Simulation summary

Compound, Space group, Case, Method, Remark, Result, experiment
orthorhombic ordered SnSe0.5S1.5, Pmc21, in the Pb2SeS3 lattice, r2SCAN meta-GGA, -, computed band gap 0.00 eV, -
triclinic C10H24Cu2N4O8, P-1, -, r²SCAN+D3(BJ), not the ground state; doubtful, hole mass (harmonic mean over directions) 3.447 m_e, -
rhombohedral NiAu6, R-3m, -, PET-OMat-S (machine-learned potential), -, volume 17.0 Å³/atom, -
Hf2Ir2Co2ZnIn, P-4m2, -, DFT-LDA, doubtful: it relaxed to a cell whose proportions differ from the given one's by over 8%, volume 14.6 Å³/atom, -
CFN, Imm2, at 2 GPa, rSCAN, -, electron effective mass 0.76 m_e, -
Heusler Co2MnGa, Fm-3m, -, r2SCAN meta-GGA, -, magnetic moment 1.07 μB/atom, "saturation moment per atom = 0.975 μB (L2_1 full Heusler, single crystal, 50 K, vibrating sample magnetometry)"
monoclinic C6H5NO3, P21/m, under 1 GPa, HSE06+D3, -, longest distance from C to its first shell of neighbours 1.494 Å; change in volume -6.086 %, -
monoclinic KBrI6, C2/m, -, HSE06 hybrid DFT, doubtful: it includes the strain energy of another functional's geometry, formation energy -0.54 eV/atom, -
LaZnGe, P63/mmc, on the lattice of CaZnGe, DFT (PBEsol), -, elastic constant C33 98.82 GPa; elastic constant C44 71.10 GPa; Poisson's ratio (Hill average) 0.265; longitudinal speed of sound in a polycrystal 4.826 km/s; transverse speed of sound in a polycrystal 2.729 km/s; elastic Debye temperature 327.7 K, -
tetragonal CsCaBi, P4/nmm, under 3 GPa, r2SCAN meta-GGA, -, volume 40.1 Å³/atom, -
rhombohedral KMg4Sb3, R-3m, -, MACE-MPA-0 (machine-learned potential), without LO-TO splitting, highest zone-center phonon 275 cm-1, -
orthorhombic K2SnAs2, Ibam, uniaxially strained by +1.6% along [010], CHGNet 0.3.0+D3(BJ) (machine-learned potential), -, volume 31.5 Å³/atom, -
tetragonal RbKSnCl6, I-4, -, DFT (PBEsol), -, bulk modulus 12 GPa, -
KReBr6, R-3, "-3% biaxial strain in the (0001) plane, other dimensions held", r2SCAN meta-GGA, -, magnetic moment 0.25 μB/atom, -
rhombohedral Ga7P2As2Sb3, R3m, -, DFT (PBEsol), -, formation energy -0.20 eV/atom, -
rhombohedral HfZr2S3Se3, R3, -, HSE06+D3(BJ), -, computed band gap 1.35 eV, -
orthorhombic ordered YSc0.5In0.5N2, Pmmm, -, vdW-DF-C09, -, computed band gap 0.60 eV, -
triclinic C10H6Cl2N2S2, P-1, under 4 GPa, r²SCAN+D3(BJ), -, lowest optical phonon at the zone centre (negative if imaginary) 76.31 cm⁻¹, -
tetragonal PbGe4Se3Te2, I4mm, -, DFT (PBEsol), -, formation energy -0.20 eV/atom, -
tetragonal Ga3BP4, P-4m2, ordered P-4m2 structure, r2SCAN meta-GGA, -, volume 17.9 Å³/atom, -
rhombohedral Hf4Mo, R-3m, -, PBEsol+DMFT, -, largest lasting moment of a d shell in the paramagnet 0.082 μB; largest instantaneous moment of a d shell 1.704 μB; mass enhancement of the quasiparticles 1.025, -
tetragonal RbMgNaTe2, I-4m2, -, DFT (PBEsol), -, lowest optical phonon at the zone centre (negative if imaginary) 41.35 cm⁻¹; mean electronic relative permittivity 5.071; long-wavelength refractive index (mean over directions) 2.252, -
tetragonal CdGeN2, I-42d, -, DFT (PBEsol), -, shear modulus (Hill average) 70.64 GPa; Young's modulus (Hill average) 185.2 GPa; elastic constant C11 238.6 GPa; elastic constant C12 127.7 GPa; elastic constant C13 138.0 GPa, -
rhombohedral BaPb2Ta2O8, R3m, -, OFR2, -, hole mass (harmonic mean over directions) 1.187 m_e, -